First-principles data

r2SCAN run on Rb₅Au₃O₂ (space group Pbam), (100) surface, 11.0 Å thick finished: calculated electronic band gap = 0.93 eV
HISS run on BiInS₃ (space group Pnma), (001) surface, 13.0 Å thick finished: calculated electronic band gap = 2.85 eV [lab value: BiInS3 (Pnma): band gap 1.3 eV (film, 500 nm, optical absorption)]
HSE06 run on Ti₂BN (space group Cmcm) finished: calculated electronic band gap = 0.00 eV
LDA run on Hf₂ZrSSe₅ (space group Cm) finished: calculated electronic band gap = 0.40 eV
r2SCAN+SOC run on Y₂Cu₂GeSn (space group P3m1) finished: calculated electronic band gap = 0.00 eV
HSE06 run on HfSTe, nanosheet finished: calculated electronic band gap = 0.59 eV
PBEsol run on La₄HfZrRu₂As₄O₄ (space group I-42m) finished: calculated electronic band gap = 0.00 eV
HSE06 run on Sc₂IrCoGa₄ (space group Amm2) finished: calculated electronic band gap = 0.00 eV
vdW-DF-C09 run on Mg₃Ir₂PtIn₃ (space group P-62m), (10-10) surface, 19.7 Å thick finished: calculated electronic band gap = 0.00 eV
r2SCAN run on YCu₄Al₂ (space group I4/mmm), (101) surface, 7.9 Å thick finished: calculated electronic band gap = 0.00 eV
HSE03+SOC run on BaPdGe₂ (space group R-3m), (11-20) surface, 6.4 Å thick finished: calculated electronic band gap = 0.00 eV
PBEsol run on VFePt2 (space group Pmmn), (100) surface, 6.4 Å film (remark: doubtful) finished: calculated electronic band gap = 0.00 eV
PBEsol run on Nb₂Sn (space group I4/mmm) finished: calculated electronic band gap = 0.00 eV
OFR2 run on Hg₄PoTe₃ (space group Pm-3m) finished: calculated electronic band gap = 0.00 eV
PBEsol run on Ti3Mo2 (space group R-3m) finished: calculated electronic band gap = 0.00 eV
vdW-DF-cx run on dihafnium sulfide (space group P6₃/mmc) finished: calculated electronic band gap = 0.00 eV